Simulation summary

HfMgN$_2$ (space group R-3m, no. 166) by r²SCAN+rVV10 => theoretical density 8.60 g/cm3, decomposition energy ΔE$_d$ (compound minus competing phases) 13 meV/atom, energy of cohesion 6.25 eV atom⁻¹
Ag$_2$Pd$_6$P (space group Fm-3m, no. 225) by r2SCAN => compression modulus 149 GPa
VZn$_2$BiO$_6$ (space group P-1, no. 2) by Boltzmann equation in the hybrid HSE06 => off-diagonal share of the lattice thermal conductivity at 300 K in an HSE06 BTE calculation 22.98 %, lattice thermal conductivity anisotropy κ$_{max}$/κ$_{min}$ at 300 K (HSE06) 1.62, HSE06 lattice thermal conductivity along the least conductive direction at 300 K 1.18 W m-1 K-1, average frequency-normalised phonon broadening at 300 K at the HSE06 level 4.5 %, mean phonon thermal conductivity at 300 K from Boltzmann transport with the HSE06 hybrid functional 1.61 W m-1 K-1
Fe$_3$MnSi$_4$ (space group R3, no. 146), (02-21) surface by r2SCAN => surface formation energy 2.05 J m⁻²
In$_2$GeSe (space group I-42d, no. 122) by Boltzmann equation in r²SCAN => coherence fraction κ$_C$/(κ$_P$ + κ$_C$) at 300 K from r2SCAN BTE calculations 1.88 %, ratio of κ$_L$ in the most conductive direction to that in the least conductive at 300 K (Boltzmann transport, r²SCAN) 1.03, κ$_{lat}$ along the lowest-conductivity axis (T = 300 K, BTE, r²SCAN) 5.99 W m-1 K-1, mean relative phonon linewidth at 300 K (r2SCAN) 1.5 %, lattice thermal conductivity (κ$_{xx}$ + κ$_{yy}$ + κ$_{zz}$)/3 at 300 K (r2SCAN, BTE) 6.11 W m-1 K-1
VB$_2$O$_4$ (space group P2$_1$/c, no. 14) by r²SCAN+U+rVV10 => volume 8.3 Å3/atom
BiSrO$_2$Cl (space group Cmcm, no. 63) by phonons at Γ and the response to a field (r²SCAN+rVV10) => zero-frequency dielectric constant ε(0) given to AMSET 12.7, effective polar optical phonon energy ħω_po 37 meV
MnCa$_4$O$_5$ (space group I4/m, no. 87) by HSE06 => theoretical band gap 4.38 eV
ThGdKTe$_6$ (space group Amm2, no. 38) by r²SCAN+rVV10 => maximum on-site magnetic moment 7.06 μB, net magnetization 0.00 T, ferromagnetic stabilization energy relative to the lowest competing magnetic order -1 meV per magnetic atom
stishovite (SiO2) (space group P42/mnm) by HSE06 => phonon thermal conductivity along a at 300 K from the BTE with HSE06 force constants 67.78 W m-1 K-1, lattice thermal conductivity along the b axis at 300 K from the Boltzmann transport equation with HSE06 67.78 W m-1 K-1, lattice part of the thermal conductivity parallel to c at 300 K (Boltzmann transport theory, HSE06 hybrid DFT) 125.74 W m-1 K-1, HSE06 BTE mean free path Λ$_{50}$ at 50% thermal conductivity accumulation at 300 K 51.0 nm, average lattice thermal conductivity without isotope scattering at 300 K from the Boltzmann transport equation using HSE06 89.03 W m-1 K-1, HSE06-BTE ratio of four-phonon to total scattering for heat-conducting modes at T = 300 K 2.1 %; vs lab value: thermal conductivity = 80 W/(m K) (single crystal, 295 K, time-domain thermoreflectance)
Sc$_2$CaS$_4$ (space group Pnma, no. 62) by r2SCAN => theoretical density 2.95 g/cm3, decomposition energy ΔE$_d$ (compound minus competing phases) -4 meV/atom, energy of cohesion 5.41 eV atom⁻¹
In$_6$ZrLi (space group P4/mmm, no. 123), (101) surface by r2SCAN => work function Φ 4.03 eV